Calculated properties

Calculations on alpha-germanium with r2SCAN meta-GGA yield a V/N of 23 Å³/atom. Experiment gives it a volume of 22.63 Å³/atom (diffraction).

Calculations on RuTa15 (space group Pm-3m) with r2SCAN+D3(BJ) yield a mean density of states in a window of roughly ±0.4 eV centred on E_F of 1.117 states/eV per atom.

Calculations on Ni5MgP2(010) (space group Immm) (6.4 Å thick layer) with BEEF-vdW yield a calculated energy gap of 0.0 eV.

With DFT (PBEsol), we obtain for a slab model of the (010) surface of GaCuAu4 (thickness ≈ 11 Å, indexed as {001} in the underlying tetragonal cell) a lattice parameter a of 4.166 Å, a unit-cell edge length b of 4.173 Å, a mean distance to the closest neighbouring atom of 2.662 Å and a thickness between the outermost atoms of 8.749 Å.

With rev-vdW-DF2, we obtain for InPdCa4(001) (space group C2/c) (8.4 Å thick layer) a WF of 2.8 eV.

Calculations on neutral Cu at an interstitial site in Sc2Ba2O5 (space group Ima2) (periodic cell with 36 atoms) with r2SCAN meta-GGA yield a greatest distance moved by any host atom of 0.288 Å.

Calculations on Al3NiY(001) (space group Pnma) (5.3 Å thick layer) with HSE06 hybrid DFT (remark: doubtful: it includes the strain energy of another functional's geometry) yield a surface energy γ of 1.7 J/m2.

Calculations on TiSe2O6 (space group P21/c) with PBE0-1/3 yield an E_onset (α = 10 μm⁻¹) of 5.720 eV, a reflectance R at λ = 589 nm of 10.23 %, a RI at 589 nm of 1.940, an Im(ñ) at 589 nm of 0.000, a RI at 193 nm of 2.594 and an Im(ñ) at 193 nm of 0.821.

With HSE06 hybrid DFT, we obtain for Ni2PdB (space group Cmcm) (remark: doubtful: it relaxed to a cell whose proportions differ from the given one's by over 8%) a mean density of states in a window of roughly ±0.4 eV centred on E_F of 0.351 states/eV per atom.

Calculations on AlNiLaMg(110) (space group Cmc21) (7.9 Å thick layer) with DFT (PBEsol) yield a mean density of states in a window of roughly ±0.2 eV centred on E_F of 0.728 states/eV per atom.

With HSE06 hybrid DFT, we obtain for Cu2CrV6Ti6 (space group Fmmm) a calculated energy gap of 0.0 eV.

With mBEEF, we obtain for NiAl2 (space group Fm-3m) a mean density of states in a window of roughly ±0.4 eV centred on E_F of 0.428 states/eV per atom.

Calculations on Cu2Fe4ScZr5 (space group I4/mmm) with DFT (PBEsol) yield an alloy formation enthalpy from the P4/mmm parent compounds Sc3Fe2Cu and Zr3Fe2Cu of -5.798 meV atom⁻¹.

Calculations on La at the Y position in Pd5YCaSi2 (space group P4/mmm) (site fraction 1/4) with HSE06 hybrid DFT (remark: doubtful: it includes the strain energy of another functional's geometry) yield a ΔE_sub of 0.2 eV.

Calculations on C at the N position in ZrBaN2 (space group I-42d) (doped with 6.25% carbon) with r2SCAN meta-GGA yield a calculated largest spacing between adjacent energy levels near the Fermi level of 1.597 eV and a calculated occupied-unoccupied gap of 0.383 eV. Experimentally, undoped ZrBaN2 (P4/nmm) has a band gap of 1.97 eV (polycrystal, optical absorption edge).

Calculations on VHf2S6 (space group R-3) with rVV10 yield a ΔE_f of -1.4 eV per atom.